Simulation summary

[r2SCAN+D3(BJ)] C6H8Cl6Cu2N4 (P-1), -1.6% biaxial strain in the (001) plane (remark: not the ground state): cell volume per atom = 12.5 Å³/atom [experiment: unstrained C6H8Cl6Cu2N4 (P-1): volume = 13.16 Å³/atom (293 K, diffraction)]
[PET-OMat-S (machine-learned potential)] B19 TiAu martensite, uniaxially strained by +1.5% along [010]: cell volume per atom = 17.2 Å³/atom [experiment: unstrained TiAu (Pm-3m): volume = 17.23 Å³/atom (diffraction)]
[PET-MAD-S 1.6 (machine-learned potential)] Ir2Rh3Ag intermetallic (P3m1, No. 156): cell volume per atom = 14.5 Å³/atom
[r²SCAN] Pt2CuAl intermetallic (P2/m, No. 10), uniaxially strained by -2% along [001]: cell volume per atom = 14.2 Å³/atom
[GGA-PBEsol] ZnGeO3 ilmenite: cell volume per atom = 9.9 Å³/atom
[PET-OMat-S (machine-learned potential)] BaLaTi2N5 (barium lanthanum titanium nitride) (P4/mmm, No. 123): cell volume per atom = 14.5 Å³/atom
[MACE-MPA-0 (machine-learned potential)] Ni3AuCu2In2 intermetallic (Amm2, No. 38): cell volume per atom = 14.6 Å³/atom
[GGA-PBEsol] Na2ZnBr4 (sodium zinc bromide) (Cmmm, No. 65): cell volume per atom = 27.8 Å³/atom [experiment: Na2ZnBr4 (Pnma): volume = 29.81 Å³/atom (diffraction)]
[SG4] Mg2SnS4 (magnesium tin sulfide) (I-42m, No. 121): cell volume per atom = 24.8 Å³/atom
[r2SCAN+D3(BJ)] C10H5ClO3 (P-1), at 6 GPa: cell volume per atom = 8.6 Å³/atom [experiment: C10H5ClO3 (P-1) at ambient pressure: volume = 10.95 Å³/atom (100 K, diffraction)]
[PET-MAD-S 1.6 (machine-learned potential)] SrO (P63/mmc): cell volume per atom = 16.9 Å³/atom [experiment: SrO (Fm-3m): volume = 17.18 Å³/atom (diffraction)]
[GGA-PBEsol] K2CaBr4 (I4/mmm): cell volume per atom = 36.6 Å³/atom
[MS2] KBaBi intermetallic (P-62m, No. 189): cell volume per atom = 42.6 Å³/atom
[SevenNet-l3i5 (machine-learned potential)] GdZnGa (P63/mmc): cell volume per atom = 21.0 Å³/atom
[rev-vdW-DF2] BTe (Fmm2, No. 42): cell volume per atom = 21.1 Å³/atom
[r²SCAN] Mg2Hg5Se2Te5 (R3m): cell volume per atom = 33.0 Å³/atom
[r2SCAN+D3(BJ)-ATM+SOC] Ta2W4C3N3 (P3m1, No. 156): cell volume per atom = 10.5 Å³/atom
[MACE-MPA-0 (machine-learned potential)] BaSn2O3 (barium tin oxide) (C2/c, No. 15), under 1 GPa: cell volume per atom = 21.5 Å³/atom
[SCAN+rVV10] Mg3PtGa3Ge2 (magnesium platinum gallium germanide) (P-62m, No. 189): cell volume per atom = 17.2 Å³/atom
[GGA-PBEsol] ZnHgSSe (P3m1), -1.5% biaxial strain in the (10-10) plane: cell volume per atom = 23.5 Å³/atom
[GGA-PBEsol] HfTi2Mo2N5 (R3m): cell volume per atom = 9.9 Å³/atom
[TM] HfGe (P63/mmc): cell volume per atom = 20.1 Å³/atom
[GGA-PBEsol] La2V2B3 (lanthanum vanadium boride) (C2/m, No. 12): cell volume per atom = 17.7 Å³/atom
[MACE-MPA-0+D3(BJ) (machine-learned potential)] GaAs5Se6Te3 (P3m1, No. 156): cell volume per atom = 24.0 Å³/atom